Computed values

* zincblende barium sulfide: PET-OMAD-S (machine-learned potential) volume per atom 42.3 Å^3/atom; vs measured: BaS (Fm-3m): volume 32.58 Å³/atom (diffraction)
* orthorhombic FeNi2Pt (Pmm2), under biaxial strain of -4.5% in the (001) plane: SevenNet-0 (machine-learned potential) volume per atom 12.1 Å^3/atom